According to r2SCAN meta-GGA, ZnCu4NiSe8 (R3m) has an electronic density of states near the Fermi level (within about 0.4 eV) of 0.737 states/eV per atom and a Zn₅NiSe₈–Cu₅NiSe₈ mixing energy (F-43m endmembers as reference) of 3.666 meV per atom.
At the DFT (PBEsol) level, the Cl_O defect (4-fold site) in O6 Rb1 Sc1 Se2 (P6₃mc) (site fraction 1/24) shows a calculated largest energy gap near the Fermi level of 1.641 eV and a calculated ε(lowest unoccupied) − ε(highest occupied) of 0.231 eV. As measured, undoped O6 Rb1 Sc1 Se2 (P63mc) has an optical gap of 4.9 eV (298 K, UV-vis diffuse reflectance).
According to HSE06 hybrid DFT, the (11-20) Co1 Cu5 Sn6 surface (R-3) (film thickness 3.5 Å) has a calculated band gap of 0.00 eV.
According to HSE06 hybrid DFT, Ag1 Bi1 Cu2 Se4 (Fmm2) has an electronic density of states near the Fermi level (within about 0.4 eV) of 0.201 states/eV per atom.
According to r²SCAN+SOC, the neutral W_Ta defect (next to 7 Ta and 1 W) in Ta5 W2 (R-3m) (supercell of 28 atoms) has an electronic density of states near the Fermi level (within about 0.4 eV) of 0.879 states/eV per atom.
According to optB86b-vdW, the neutral V_Sn defect in N4 Si1 Sn1 Zn2 (I-4) (40-atom supercell, referenced to the pure elements) (remark: doubtful: it includes the strain energy of another functional's geometry) has a formation enthalpy of 7.03 eV.
According to PET-OMAD-S (machine-learned potential), the neutral Hᵢ defect in S8 Sn2 Ti1 W1 (C2/m) (24-atom supercell, referenced to the pure elements) has a formation enthalpy of 2.29 eV.
According to HISS, the neutral W_Co defect in monoclinic strontium cobalt tungstate (supercell of 40 atoms) has a net magnetic moment of the simulation cell (spin only) of 11 μ_B and a highest spin magnetic moment among all atomic sites of 2.703 μ_B.
According to HSEsol, a neutral Pd interstitial in Pd13Tl9 (P-3m1) (44-atom cell) has an electronic density of states near the Fermi level (within about 0.4 eV) of 0.289 states/eV per atom.
At the DFT (PBEsol) level, a film with its surfaces parallel to the (110) planes of In4 Mg1 Sr5 (about 9 Å thick, with gallium in place of the outermost indium) shows a ⟨d_NN⟩ of 3.344 Å, a geometric thickness (center to center of the outermost atoms) of 5.697 Å and a nearest-neighbour distance from a substitution site to the rest of the slab of 3.211 Å.
At the HSE06 hybrid DFT level, the (001) surface of FeNb2O6 (C2/m) (6.0 Å film) shows a calculated band gap of 3.03 eV. Measurements on bulk FeNb2O6 (columbite, Pbcn) find an optical gap of 2.08 eV (Fe2+ to Nb5+ charge-transfer transition).
At the DFT-LDA level, a sheet of SnGeS2Se2 (Cm) (4 layers) (remark: doubtful) shows an ionisation energy of 5.50 eV.
At the PET-OMAD-S (machine-learned potential) level, Hf1 N5 Nb1 Zr3 (I4mm) shows a bulk modulus B_0 of 257 GPa.
At the HSE06 hybrid DFT level, the (11-20) Ca1 Ga1 Pd1 Zn1 surface (R3m) (film thickness 4.3 Å) (remark: doubtful: it includes the strain energy of another functional's geometry) shows a surface energy of 0.90 J/m2.
At the HSE06 hybrid DFT level, Hg1 Se1 Te2 Zn2 (P3m1) shows a calculated largest energy gap near the Fermi level of 0.465 eV and a calculated ε(lowest unoccupied) − ε(highest occupied) of 0.465 eV.
According to HSE06 hybrid DFT, the neutral V_Y defect in P1 Rh3 Y1 (I4mm) (25-atom supercell, referenced to the pure elements) (remark: doubtful: it includes the strain energy of another functional's geometry) has a formation enthalpy of 5.79 eV.